Calculated properties

r²SCANh run on α-Sm finished: unit-cell edge length a = 3.705 Å, lattice constant c = 26.672 Å [expt.: a = 3.621, c = 26.25 Å (α-Sm (rhombohedral), 298 K, hexagonal cell)]
r²SCANh run on columbite MnNb2O6 finished: unit-cell edge length a = 14.411 Å, b-axis length = 5.762 Å, lattice constant c = 5.063 Å [expt.: a = 14.424, b = 5.761, c = 5.084 Å (diffraction, on the paper's own axes)]
B3LYP run on scheelite-type LiGdF4 finished: unit-cell edge length a = 5.257 Å, lattice constant c = 11.069 Å
revPBE+D3 run on TaCl4 in C2/m finished: unit-cell edge length a = 11.668 Å, b-axis length = 6.767 Å, lattice constant c = 8.176 Å, β angle = 131.93 ° [expt.: a = 11.898, b = 6.775, c = 8.145 Å (diffraction cell quoted from ICSD 402406, on the paper's own axes)]